Si: the Si(001) surface with 2 B and 4 H added, structure 7fece4 / r²SCAN / energy from the start: -4.89 eV
NaAl3Ti2O9 (space group R-3) / HSE / calculated band gap: 5.00 eV
NaVN2 (space group Pna21) / r²SCAN / magnetic moment: 0.00 μB/atom
Hf3GeO8 (space group I-42m) / HSE / calculated least direct gap: 6.57 eV
BAs with Be impurities at 10^19 cm⁻³, grown at 900 °C under conditions corresponding to 0 on a scale from anion-poor (0) to anion-rich (1) / our DFT code (r2SCAN) (remark: in holes, at the solubility limit) / log10 of the doping limit per cm³: 19.52
ZrSn2O6 (space group Pbcn) / HSE / calculated band gap: 4.33 eV
K3GaV2O8 (space group P-3m1) / r²SCAN / magnetic moment: 0.00 μB/atom
HfTi2 (space group P6/mmm), (20-21) surface / r²SCAN / surface energy: 2.02 J/m2
BaCaSi (space group Pnma), (100) surface / GGA-PBE / surface energy: 0.53 J/m2
MoRe2Se4 (space group P-1), H at an interstitial site (H_i) / r2SCAN+rVV10, against HSE06's band edges / defect's donor level, below the conduction-band bottom: 0.33 eV / interstitial hydrogen's acceptor level above the valence-band top: 1.38 eV / defect's deepest level, from the nearer band edge: 0.33 eV
orthorhombic Ca2Si, (102) slab / r2SCAN+rVV10 / surface energy: 0.94 J/m2
CuTcO4 (space group P-43m) / r²SCAN / volume: 12.8 Å³/atom
Cs2NaBiCl6 (space group Fm-3m) / r2SCAN+rVV10 / volume: 31.2 Å³/atom [measured: volume 31.87 Å³/atom (298 K, diffraction)]
ThOS (space group P4/nmm) / HSE / calculated least direct gap: 2.05 eV [measured: optical gap 2.22 eV (at an unstated temperature, by optical absorption, on a single crystal)]
complex of one Sc impurity and an adjacent vacancy (CN = 4 vacant site) in polar-phase HfO2 with Δμ(O) = −2.6 eV / VASP (HSE06 single points, Freysoldt) (remark: Fermi level 2 eV below the conduction edge) / formation energy: 3.02 eV
Si:B,P grown at 1100 °C with [B] = 10^20.63 cm⁻³ and [P] = 10^20.3 cm⁻³ / VASP (PBEsol with hybrid band edges) / log10 of the holes per cm³: 20.36 / log10 of the compensating charge per cm³: 20.2 / log10 of the solubility per cm³: 19.90 / supersaturation: 0.432 eV
Ca2DySi3 (space group Pnma), (100) surface / r²SCAN / surface energy: 1.12 J/m2
TlAl3P2S2 (space group P3m1) / rev-vdW-DF2 / formation energy: -0.69 eV/atom
LiCuO2 (space group C2/m), (10-1) slab / r2SCAN+rVV10 / surface energy: 0.46 J/m2
BiTh2N2 (space group I4/mmm), (101) surface / r2SCAN+rVV10 / surface energy: 1.14 J/m2
BaSr2Pt3 (space group Cmcm), (010) surface / r2SCAN+rVV10 / work function: 2.12 eV
WOs2 (space group C2/m) / r²SCAN / magnetic moment: 0.00 μB/atom
Rh3SnB (space group Pm-3m) / r²SCAN / volume: 13.9 Å³/atom
Li4OI2 (space group I4/mmm), (001) slab / r2SCAN+D4 / ionization potential: 6.27 eV
F|Ge2|F at −1% strain with 10.5×10¹² electrons per cm² / our DFT code (LDA, charged gate) / Stark shift of the gap: -7 meV
Ca(N3)2 (space group Fddd) / HSE / calculated band gap: 4.78 eV
TiO2 (space group I-42d) / r2SCAN+rVV10 / volume: 23.2 Å³/atom [measured: TiO2 (P42/mnm): volume 10.39 Å³/atom (diffraction)]
Cu3PS4 (space group P63mc) / the study of doping limits (r2SCAN+rVV10, against HSE06's band edges) / p-type doping limit above the valence-band top: -1.25 eV / n-type doping limit below the conduction-band bottom: 0.49 eV
hexagonal NiSe (space group P63/mmc), (10-11) surface / r²SCAN (remark: may be polar) / surface energy: 0.77 J/m2
KSc2F7 (space group Cmmm) / G₀W₀@r2SCAN / least direct gap by G0W0 from r2SCAN: 10.99 eV / excess of the least direct gap over the band gap by G0W0 from r2SCAN: 0.05 eV
delta-AlO(OH) (space group Pmn21) / HSE / calculated band gap: 7.87 eV
NaInSnO4 (space group Pnma) / r2SCAN+rVV10 / density-of-states mass of the electrons: 0.27 mₑ / electron mass in the lightest direction: 0.25 mₑ / electron mass in the heaviest direction: 0.30 mₑ / electrons' distance to the next band at their edge: 1.95 eV / density-of-states mass of the holes: 10.64 mₑ / hole mass in the lightest direction: 1.01 mₑ